Computed values

SnTe [P6$_3$/mmc, hexagonal] by DFT (LDA) -> atomic volume 37.7 A^3/atom; vs experimental value: SnTe (Fm-3m): volume = 31.11 Å³/atom (diffraction)